Calculated properties

Within HSE06@PBE, tetragonal BSbO4 in I-4 is found to have a calculated E_gap of 4.63 eV.

tetragonal CoPtPdNi(110) in P4mm (film 7.5 angstroms in thickness) was studied in DFT (PBEsol), where its density of states N(E) averaged over approximately EF ± 0.2 eV equals 1.322 states/eV per atom, its spin polarization near the Fermi level equals -59.64 % and its maximum local spin moment equals 2.006 μ_B.

The point defect Ga_Si (site 1 of 3) in trigonal ordered Ge0.625Si0.375 in P3m1 (doped with 16.7% gallium) was studied in DFT (PBEsol), where its calculated energy gap between occupied and unoccupied states equals 0.000 eV.

Within rev-vdW-DF2, a (110) film of RuIrSi2 (approx. thickness 15 Å, Pd instead of the outermost Ru) is found to have a vacuum work function of 4.95 eV.

The (100) surface of PtNi3Al4 in Cmmm (5.8 Å film) was studied in DFT (PBEsol), where its vacuum work function equals 4.15 eV.

Within DFT (PBE), Cl substituting for O (site 3 of 6) in WMoO6 in Pc (8.33% Cl) is found to have a mean dopant-site bond length (CN = 2) of 2.684 angstrom and a volumetric strain based on volume per atom of 15.47 %.

Within DFT (r2SCAN), rhombohedral LuScPt2Bi2 in R3m is found to have a density of states N(E) averaged over approximately EF ± 0.4 eV of 0.065 states/eV per atom.

The (10-10) surface of AlVC2 in P63mc (5.7 Å film) was studied in DFT (LDA) (remark: doubtful: it includes the strain energy of another functional's geometry), where its surface formation energy equals 1.90 J/m^2.

Within HSE06@PBE, monoclinic ordered InTe0.5Se0.25S0.25 in Pm is found to have a calculated smallest valence-to-conduction band gap at the same k-point of 0.784 eV.

The neutral point defect Sb_P in tetragonal In3P2Sb in I-4m2 (supercell of 30 atoms) was studied in hybrid DFT (HSE06), where its calculated largest spacing between adjacent energy levels near the Fermi level equals 0.869 eV and its calculated energy gap between occupied and unoccupied states equals 0.869 eV.

Within DFT (LDA), the (110) surface of bct Sn in I4/mmm (5.0 Å film) (remark: doubtful) is found to have a surface formation energy of 0.38 J/m^2. Experimentally, Sn (I41/amd) has a mean surface energy of 0.685 J/m² (in Sn vapour, wire stretching).

defect stannite zinc indium selenide(101) (film 5.2 angstroms in thickness) was studied in HSE06@PBE, where its calculated smallest valence-to-conduction band gap at the same k-point equals 2.447 eV. Experiment gives ZnIn2Se4 (I-42m) a band gap of 1.82 eV (film, 293 K, optical absorption).

CuFeMn2O6 in R3 was studied in DFT (PBEsol), where its a-axis lattice constant equals 4.881 angstrom and its lattice parameter c equals 13.70 angstrom.

Within r2SCAN+D3(BJ), In2TeSe in R3m is found to have a calculated smallest valence-to-conduction band gap at the same k-point of 0.568 eV.

The (001) surface of MnNi2Ge2 in Cmcm (4.8 Å film) was studied in DFT (r2SCAN) (remark: doubtful: it includes the strain energy of another functional's geometry), where its surface formation energy equals 0.80 J/m^2.

Within DFT (PBE), the point defect S_Br in a sheet of InBiPBr (+2% in-plane biaxial strain, 25% S doping) (remark: doubtful) is found to have a vacuum work function of 5.35 eV.